First-principles data

Formula & Space group & System & expt. & Functional & Result \\
\hline
B1 potassium bromide & - & at the r2SCAN+rVV10 geometry & band gap 7.4 eV & an optimally tuned hybrid with spin-orbit coupling & calculated band gap 7.84 eV \\
orthorhombic zinc germanium dinitride & Pna2$_1$ & - & a = 5.467, b = 6.446, c = 5.191 Å (powder XRD, on the paper's own axes) & PBE0 & lattice constant a 5.450 Å; lattice constant b 6.434 Å; lattice constant c 5.182 Å \\
cubic magnesium monosulfide (MgS) & F$\bar{4}$3m & - & MgS (Fm-3m): volume 17.61 Å³/atom (diffraction) & LAK & volume 22.7 Å³ per atom \\
ErFeO3 & Pnma & - & volume 11.15 Å³/atom (diffraction) & r²SCAN+U & volume 11.1 Å³ per atom \\
orthorhombic AlBO$_4$Pb & Pnma & - & - & r²SCAN0 & calculated band gap 5.09 eV \\
tetragonal CeIn$_5$Rh & P4/mmm & - & ordered moment 0.75 μB (for Ce) & revTPSS & spin moment of Ce 0.73 μB \\
γ-copper monoiodide & - & - & C44 18.2 GPa (sphalerite) & r2SCAN & elastic constant C33 55.8 GPa; elastic constant C44 23.9 GPa; elastic constant C66 23.9 GPa \\
rock salt silver monobromide & - & r²SCAN-relaxed geometry & bulk modulus 40.5 GPa (rock salt, single crystal, 300 K, adiabatic, from single-crystal elastic constants, ultrasonic pulse) & RPA & bulk modulus 49 GPa \\
K3Cr2P3S12 & P21/c & - & - & r2SCAN & energy of formation -0.90 eV per atom \\
rhombohedral sodium lutetium sulfide (NaLuS$_2$) & R$\bar{3}$m & - & volume 21.49 Å³/atom (293 K, diffraction) & AM05 & volume 21.5 Å³ per atom \\
hexagonal Laves phase LaOs$_2$ & - & - & - & PBEsol & net moment 0.00 μB per atom \\
orthorhombic NiSi$_3$Y & Cmmm & - & - & PBE & energy of formation -0.70 eV per atom \\